## HfMoN2 (space group P-6m2), at 9 GPa
LAK results
volume: 10.9 Å³ per atom

## ZnCdHfGeO6 (space group R3), +1.5% biaxial strain in the (0001) plane
GGA-PBE results
volume: 11.6 Å³ per atom

## HfN2Zr (space group P-3m1), +1.5% uniaxial strain parallel to [11-20]
DFT-LDA results
volume: 11.5 Å³ per atom

## GeSi4Sn2 (space group R3m)
GGA-PBE results
volume: 24.9 Å³ per atom

## Pb2CO3Br2 (space group P4/mbm), at 2.5 GPa
GGA-PBEsol results
volume: 18.5 Å³ per atom
experiment: Pb2CO3Br2 (P4/mbm) at ambient pressure: volume = 19.67 Å³/atom (diffraction)

## FeO8RuSr4 (space group Cmmm)
PBE+U results
volume: 14.1 Å³ per atom

## WC-type hafnium monosulfide
PET-MAD-S 1.6 (machine-learned potential) results
volume: 17.1 Å³ per atom

## InBr (space group Pm-3m)
PET-MAD-S 1.6 (machine-learned potential) results
volume: 31.5 Å³ per atom
experiment: InBr (Cmcm): volume = 32.67 Å³/atom (diffraction)